DFT results

Q: What does r²SCAN+D4 give for C6H8N2O2 [P21/c] (-1.2% biaxial strain in the (001) plane)?
A: The mean atomic volume is 8.4 Å^3/atom.
Experimentally, unstrained C6H8N2O2 (P21/c) has a volume of 9.13 Å³/atom (100 K, diffraction).

Task: estimate the DFT-HSE06 result for NiPd2Sn4 intermetallic [Cm] (-4.5% biaxial strain in the (010) plane).
Answer: DOS near EF (about ±0.2 eV) 0.335 states/eV per atom

Q: What does DFT-HSE06 give for erbium iron carbide (ErFeC2) [Amm2]?
A: The computed energy band gap is 0.00 eV.

Q: What does PET-OMat-S (machine-learned potential) give for NbRuSi [Pnma]?
A: The mean atomic volume is 15.0 Å^3/atom.

Task: estimate the optB88-vdW result for Co3Ni2AgIn2 intermetallic [R3m] (remark: doubtful: it includes the strain energy of another functional's geometry).
Answer: E_f 0.31 eV/atom

Task: estimate the DFT (LDA) result for L12 Cu3Al [Pm-3m].
Answer: mean atomic volume 11.6 Å^3/atom

Task: estimate the DFT-PBEsol result for vanadium tungsten silicide (V2WSi6) [C222] (+2% uniaxial strain along [001]).
Answer: mean atomic volume 12.9 Å^3/atom

Task: estimate the DFT-r2SCAN result for potassium gold chloride (KAuCl4) [P21/c] (remark: doubtful).
Answer: reciprocal of the direction-averaged inverse hole effective mass 2.955 m₀